Computed values

compound  space group  system  theory  result  lab value
ordered Mg₀.₂₅Cd₀.₇₅S  P3m1  -  evGW0@r2SCAN  calculated smallest direct gap 2.774 eV  -
MgCu2SiSe4  Pmn21  +1.2% uniaxial strain along [010]  HISS+SOC  calculated smallest direct gap 2.560 eV  -
MgZn3Se2Te2  P3m1  -  HSE06  calculated smallest direct gap 1.438 eV  -
N₂S₃O  Cc  -  DD-r2SCANH  calculated smallest direct gap 4.314 eV  -
Na₃TeO₃F₃  R3  pressurized to 12 GPa  RS-DDH  calculated smallest direct gap 7.411 eV  -
thortveitite-type scandium digermanate  -  -  HSE06  calculated smallest direct gap 6.402 eV  -
ScIn6GaN8  P3m1  -  LDA  calculated smallest direct gap 0.272 eV  -
dimagnesium silicide  Fm-3m  +1.2% axial strain in the [001] direction  r2SCANh  calculated smallest direct gap 2.857 eV; energy relative to the unstrained cell 1.134 meV/atom; uniaxial stress, positive in tension 1.470 GPa  unstrained Mg2Si (Fm-3m): smallest direct gap 2.17 eV (roughly, at 77 K, by reflectivity)
strontium dioxide  Immm  -  HISS  calculated smallest direct gap 5.536 eV  -
ScInAlN₃  P3m1  under uniaxial strain of -2.25% in the [1-100] direction, other dimensions fixed  HSE06  calculated smallest direct gap 3.366 eV  -
Mg₂AuGaSe₄  I-42m  pressurized to 4 GPa  MS1  calculated smallest direct gap 1.402 eV  -
Sr₂AgO₂Br  R-3m  -  DSH  calculated smallest direct gap 5.665 eV  -
Mg₂PbGeN₄  Pmn2₁  -  HSE12s  calculated smallest direct gap 1.974 eV  -
ordered Cd₀.₇₅Zn₀.₂₅S  I-42m  -  HSE06  calculated smallest direct gap 2.304 eV  -
γ-InSe  R3m  -  HSE06+D3(BJ)  calculated smallest direct gap 1.153 eV  smallest direct gap 1.35 eV (rhombohedral)
ordered Ga₀.₄Al₀.₆P  I-4m2  pressurized to 3 GPa  HSE06  calculated smallest direct gap 2.236 eV  -
TiRuIrAl  F-43m  -  M11  calculated smallest direct gap 5.065 eV  -
Sr₂P₂O₂S₃  C2/m  -  HSE06  calculated smallest direct gap 1.848 eV  -
ordered PbS₀.₂Se₀.₆Te₀.₂  I4mm  -2.25% axial strain in the [001] direction  r2SCAN  calculated smallest direct gap 0.534 eV  -
K₂CuGaF₆  C2/m  -  r2SCAN  calculated smallest direct gap 3.289 eV  -
Al₂B₃P₄As  R3m  -  LDA  calculated smallest direct gap 1.353 eV  -
BeCdGe2As4  I-4  -  r2SCAN  calculated smallest direct gap 0.698 eV  -
half-Heusler TaRuSb  -  under uniaxial strain of +3.6% in the [001] direction, other dimensions fixed  DD-RSH-CAM  calculated smallest direct gap 2.210 eV  -
Cs₂HfSe₃  Cmcm  -  DD-r2SCANH  calculated smallest direct gap 3.336 eV  -